First-principles data

TaTi2LaO8 in I-4m2, #119
functional: r²SCAN
remark: doubtful
lattice thermal conductivity across the c axis at 300 K: 2.712 W/(m K)

bismuth oxyselenide in I4/mmm, #139
functional: GGA-PBEsol
remark: doubtful
lattice thermal conductivity across the c axis at 300 K: 3.447 W/(m K)
measured: thermal conductivity 1.74 W/(m K) (single crystal, in the basal plane, 300 K, frequency-domain thermoreflectance)

Cd2SeS in P-4m2, #115, m/n superlattice, m = 4, n = 4
functional: PET-OMat-S (machine-learned potential)
lattice thermal conductivity across the c axis at 300 K: 6.417 W/(m K)

Al2SbAs in P-4m2, #115, m/n superlattice, m = 1, n = 1
functional: r²SCAN
lattice thermal conductivity across the c axis at 300 K: 58.03 W/(m K)
lattice thermal conductivity along the c axis at 300 K: 49.09 W/(m K)

BaFCl in P-6m2, #187
functional: GGA-PBEsol
remark: doubtful: two programs disagree under PBEsol
lattice thermal conductivity across the c axis at 300 K: 1.675 W/(m K)

HgCd5S6 in P31m, #157
functional: GGA-PBEsol
remark: doubtful
lattice thermal conductivity across the c axis at 300 K: 3.780 W/(m K)
mean lattice thermal conductivity at 300 K with a single isotope of each element: 4.049 W/(m K)

cadmium cyanamide in R-3m, #166
functional: r²SCAN
remark: doubtful: two programs disagree under PBEsol
lattice thermal conductivity across the c axis at 300 K: 6.263 W/(m K)
lattice thermal conductivity along the c axis at 300 K: 9.655 W/(m K)

Li2Cs2SSe in P4mm, #99
functional: GGA-PBEsol
remark: doubtful
lattice thermal conductivity across the c axis at 300 K: 1.628 W/(m K)

HfSnO4 in P-421m
functional: r²SCAN
remark: doubtful: two programs disagree under PBEsol
lattice thermal conductivity across the c axis at 300 K: 19.01 W/(m K)
mean lattice thermal conductivity at 300 K with a single isotope of each element: 21.57 W/(m K)

ZrO2 in P42/nmc
functional: GGA-PBEsol
remark: doubtful
lattice thermal conductivity across the c axis at 300 K: 6.234 W/(m K)
measured: thermal conductivity 3 W/(m K) (tetragonal (Y-TZP), ceramic, yttria-stabilised)